DFT results

| Compound | Space group | Case | Method | Remark | Result | measured |
|---|---|---|---|---|---|---|
| BiNbO4 | Pnna | - | a calculation of effective masses (r2SCAN on HSE06's structure, without spin-orbit coupling) | - | density-of-states mass of the electrons 4.30 mₑ; density-of-states mass of the holes 5.23 mₑ; mean hole mass 3.44 mₑ; electrons' least distance to the next band, among the states near their edge 0.00 eV; electron mass in the lightest direction 1.09 mₑ; electron mass in the heaviest direction 2.45 mₑ | - |
| monoclinic InCoHf$_{2}$ | C2/m | - | r²SCAN | - | ratio of the second-greatest to the greatest of the three principal plasma energies 0.57; share of sunlight that a flat surface absorbs 43 %; transmittance of daylight through a film 10 nm thick 27 %; plasmonic quality −ε1/ε2 at 633 nm 0.00; reflectance at 633 nm 53 %; contrast of the reflectance between polarisations at 633 nm 6 points | - |
| R-phase bismuth iron oxide | - | temperature: 300, mass of: Bi, mass: 45.0 | Boltzmann equation in r2SCAN+U, with Bi's mass set to 45 | without scattering by spins | mean lattice thermal conductivity at 300 K by the Boltzmann equation in r2SCAN+U, with one element's mass changed 4.40 W/(m K); lattice thermal conductivity in its best direction at 300 K by the Boltzmann equation in r2SCAN+U, with one element's mass changed 4.59 W/(m K); lattice thermal conductivity in its worst direction at 300 K by the Boltzmann equation in r2SCAN+U, with one element's mass changed 4.31 W/(m K); ratio of the best direction's lattice thermal conductivity to the worst's at 300 K by the Boltzmann equation in r2SCAN+U, with one element's mass changed 1.07; mean lattice thermal conductivity with one isotope of each element at 300 K by the Boltzmann equation in r2SCAN+U, with one element's mass changed 4.40 W/(m K); lattice thermal conductivity along a at 300 K by the Boltzmann equation in r2SCAN+U, with one element's mass changed 4.31 W/(m K) | - |
| tetragonal IrFe$_{5}$Si$_{2}$(112) surface | P$\bar{4}$m2 | - | r²SCAN | - | work function 4.80 eV | - |
| Ca4Al2Si2O11 | Cc | (100) surface | r²SCAN | - | surface energy 1.33 J/m² | - |
| PbZrO4 | P2/c | element: Zr | harmonic phonons in HSE06 (as a correction to r2SCAN's) | - | root-mean-square displacement of Zr along one axis at 0 K by HSE06 0.0332 Å; root-mean-square displacement of Zr along one axis at 298 K by HSE06 0.064 Å | - |
| orthorhombic Nb$_{2}$ZrC$_{3}$ | Immm | - | r²SCAN | - | bulk modulus 284 GPa | - |
| trigonal ordered Ge$_{0.75}$Si$_{0.25}$O$_{2}$ | P3$_{2}$21 | - | r²SCAN | - | formation energy -2.07 eV per atom | - |
| Sn4TeS3 | Pm | temperature: 600, bands: hse06, doping: 19 | Boltzmann transport at a constant relaxation time (r2SCAN's bands fitted to HSE06's, with spin-orbit coupling) | - | Seebeck coefficient with 10¹⁹ electrons per cm³ at 600 K from the bands alone -389 μV/K; conductivity mass with 10¹⁹ electrons per cm³ at 600 K 0.55 mₑ; complexity factor with 10¹⁹ electrons per cm³ at 600 K 2.5; peak power factor with electrons at 600 K for 10 fs 29.9 μW/(cm K²); peak power factor with electrons at 600 K for 10 fs along the best axis 56.3 μW/(cm K²); ratio of the best axis's peak power factor with electrons at 600 K to the worst axis's at that doping 2.7 | - |
| monoclinic Zr$_{4}$BN$_{2}$ | C2/m | - | r2SCAN with the coupling to phonons | - | Sommerfeld coefficient γ in r2SCAN 8.06 mJ/(mol K²) | - |
| tetragonal YOF | P4/nmm | - | TASK | - | computed excess of the least direct gap over the band gap in TASK 0.18 eV | - |
| tetragonal CdCu$_{2}$SiSe$_{4}$(001) surface | I$\bar{4}$2m | - | r2SCAN+rVV10 | - | surface energy 0.44 J/m² | - |
| C40 niobium disilicide | - | - | r²SCAN | - | resistivity at 300 K of a square wire 8 nm wide in r2SCAN 34.0 μΩ cm | - |
| rhombohedral Bi$_{3}$Se$_{4}$ | R$\bar{3}$m | - | r2SCAN+D4 | - | net magnetic moment 0.00 μB per atom | - |
| CuMgInTe3 | Cm | - | r²SCAN | - | lattice thermal conductivity in its best direction at 300 K by the Boltzmann equation in r2SCAN 7.33 W/(m K) | - |
| monoclinic SnZnSbAs | Cc | - | r²SCAN | - | shear modulus 31 GPa; Young's modulus 78 GPa | - |
| orthorhombic Cd$_{2}$HgS$_{3}$ | Imm2 | - | a thermal average over PBEsol's bands (fitted to HSE06's) | - | electrons' conductivity mass on HSE06's bands 0.147 mₑ | - |
| monoclinic Sc$_{3}$Te$_{2}$Se$_{2}$ | C2/m | - | the bands' velocities (r2SCAN, with PBEsol's spin-orbit correction) | - | plasma energy in r2SCAN, with any correction for spin-orbit coupling 2.87 eV | - |
| trigonal NbTi$_{2}$O$_{6}$(21$\bar{3}$1) surface | P$\bar{3}$1m | - | r²SCAN | - | work function 4.32 eV | - |
| tetragonal Pt$_{7}$ZrSr$_{2}$Ge$_{3}$(116) surface | I$\bar{4}$m2 | - | r²SCAN | - | surface energy 1.17 J/m² | - |
| Ba5Si8O21 | C2/c | - | r2SCAN0 | without LO-TO splitting | highest zone-center phonon frequency 1224 cm⁻¹ | - |
| rhombohedral InSbTe$_{2}$ | R3m | - | HSE06+D3 | - | share of the heat-carrying phonons' scattering that is by four-phonon collisions at 300 K by the Boltzmann equation in HSE06 12.8 %; free path beyond which half of the heat is carried at 300 K by the Boltzmann equation in HSE06 4.8 nm | - |
| double perovskite lanthanum magnesium titanate | - | - | AMSET without the carriers' screening of phonons (r2SCAN's bands fitted to HSE06's, with spin-orbit coupling) | - | mobility of holes at 300 K by AMSET 9 cm²/(V s); peak power factor with holes at 300 K by AMSET 4.0 μW/(cm K²); Seebeck coefficient with 10¹⁹ holes per cm³ at 300 K by AMSET 374 μV/K; peak figure of merit with holes at 300 K for an assumed lattice 0.11; mobility of holes at 300 K by AMSET along the second-best axis 6 cm²/(V s); rate at which polar phonons scatter holes in the pure crystal at 300 K 85.9 per ps | - |
| cubic SnHf | P2$_{1}$3 | - | r²SCAN | - | volume 22.5 Å³ per atom | volume = 21.88 Å³/atom (diffraction) |